DFT results

We ran r2SCAN meta-GGA on CaGeF6 (space group R-3) (remark: without LO-TO splitting) and found that its ω_max(Γ) is 649 cm⁻¹.
When YSbSiO6 (space group P312, No. 149) is calculated with r2SCAN meta-GGA (remark: without LO-TO splitting), the ω_max(Γ) is 741 cm⁻¹.
When La2SiO4I2 (space group P21/c, No. 14) is calculated with r2SCAN+D4 (remark: without LO-TO splitting), the ω_max(Γ) is 1015 cm⁻¹.
As measured, LiNO3 (R-3c) has a highest zone-centre phonon of 1385 cm⁻¹ (single crystal, polarized Raman spectroscopy). We ran r2SCAN+rVV10 on LiNO3 (space group R-3c, No. 167) (remark: without LO-TO splitting) and found that its ω_max(Γ) is 1407 cm⁻¹.
We ran HSE06 hybrid DFT on BiMgO2Br (space group Cmcm, No. 63) (remark: without LO-TO splitting) and found that its ω_max(Γ) is 602 cm⁻¹.
When Ga2S3 (Cc) is measured, the highest zone-centre phonon is 407 cm⁻¹ (powder, Raman scattering). When Ga2S3 (space group R-3m, No. 166) is calculated with r2SCAN+rVV10 (remark: without LO-TO splitting), the ω_max(Γ) is 347 cm⁻¹.
When PrYCl6 (space group P-6, No. 174) is calculated with r2SCAN meta-GGA (remark: without LO-TO splitting), the ω_max(Γ) is 265 cm⁻¹.
We ran r2SCAN meta-GGA on K2YScO4 (space group P2/m, No. 10) (remark: without LO-TO splitting) and found that its ω_max(Γ) is 532 cm⁻¹.
We ran DFT (PBEsol) on RbBO2 (space group Fd-3m, No. 227) (remark: without LO-TO splitting) and found that its ω_max(Γ) is 991 cm⁻¹.
When monazite-type LaAsO4 (space group P21/c, No. 14) is calculated with r2SCAN meta-GGA (remark: without LO-TO splitting), the ω_max(Γ) is 866 cm⁻¹.
When ReTeS (space group F-43m, No. 216) is calculated with r2SCAN+rVV10 (remark: without LO-TO splitting), the ω_max(Γ) is 451 cm⁻¹.
When Ba5Hf5Ge2S19 (space group P21, No. 4) is calculated with r2SCAN+rVV10 (remark: without LO-TO splitting), the ω_max(Γ) is 449 cm⁻¹.
We ran r2SCAN meta-GGA on RuP4 (space group C2/c, No. 15) (remark: without LO-TO splitting) and found that its ω_max(Γ) is 573 cm⁻¹.
We ran r2SCAN meta-GGA on PbHgP2Se6 (space group Pc, No. 7) (remark: without LO-TO splitting) and found that its ω_max(Γ) is 465 cm⁻¹.
When Ca2BN2Cl (space group R-3m, No. 166) is calculated with r2SCAN meta-GGA (remark: without LO-TO splitting), the ω_max(Γ) is 1784 cm⁻¹.
We ran r2SCAN meta-GGA on Cs2Mo3O9(SeO3) (space group P63, No. 173) (remark: without LO-TO splitting) and found that its ω_max(Γ) is 977 cm⁻¹.
When RbB5C (space group Pmc21) is calculated with r2SCAN meta-GGA (remark: without LO-TO splitting), the ω_max(Γ) is 1192 cm⁻¹.
When Li3LuF6 (space group C2) is calculated with r2SCAN+rVV10 (remark: without LO-TO splitting), the ω_max(Γ) is 555 cm⁻¹.
When KZnScSe3 (space group Cmcm, No. 63) is calculated with r2SCAN+rVV10 (remark: without LO-TO splitting), the ω_max(Γ) is 274 cm⁻¹.
We ran r2SCAN meta-GGA on Y2Zr3O9 (space group P1, No. 1) (remark: without LO-TO splitting) and found that its ω_max(Γ) is 685 cm⁻¹.
When Li2CdBr4 (space group I-42m, No. 121) is calculated with r2SCAN+rVV10 (remark: without LO-TO splitting), the ω_max(Γ) is 340 cm⁻¹.
We ran r2SCAN+rVV10 on K2AgVSe4 (space group Fddd, No. 70) (remark: without LO-TO splitting) and found that its ω_max(Γ) is 372 cm⁻¹.
We ran r2SCAN meta-GGA on Sc3Ga5O12 (space group Ia-3d, No. 230) (remark: without LO-TO splitting) and found that its ω_max(Γ) is 795 cm⁻¹.
When SD-Li2PO2N is calculated with r2SCAN+rVV10 (remark: without LO-TO splitting), the ω_max(Γ) is 1109 cm⁻¹.
When NdOBr (space group P4/nmm, No. 129) is calculated with r2SCAN+rVV10 (remark: without LO-TO splitting), the ω_max(Γ) is 480 cm⁻¹.
When YP5O14 (space group C2/c, No. 15) is calculated with r2SCAN meta-GGA (remark: without LO-TO splitting), the ω_max(Γ) is 1401 cm⁻¹.
When CsAcO2 (space group R3m, No. 160) is calculated with DFT (PBEsol) (remark: without LO-TO splitting), the ω_max(Γ) is 385 cm⁻¹.
We ran r2SCAN meta-GGA on Ca2BN2(N3) (space group C2/m, No. 12) (remark: without LO-TO splitting) and found that its ω_max(Γ) is 2150 cm⁻¹.
When H-LaBO3 (space group P21/m, No. 11) is calculated with r2SCAN meta-GGA (remark: without LO-TO splitting), the ω_max(Γ) is 1273 cm⁻¹.
When RbBiTi2O6 (space group P4/mmm, No. 123) is calculated with r2SCAN+rVV10 (remark: without LO-TO splitting), the ω_max(Γ) is 1009 cm⁻¹.
When HgAl2S4 (space group I-4, No. 82) is calculated with r2SCAN meta-GGA (remark: without LO-TO splitting), the ω_max(Γ) is 453 cm⁻¹.
When LaMgCuP2 (space group P3m1, No. 156) is calculated with r2SCAN meta-GGA (remark: without LO-TO splitting), the ω_max(Γ) is 375 cm⁻¹.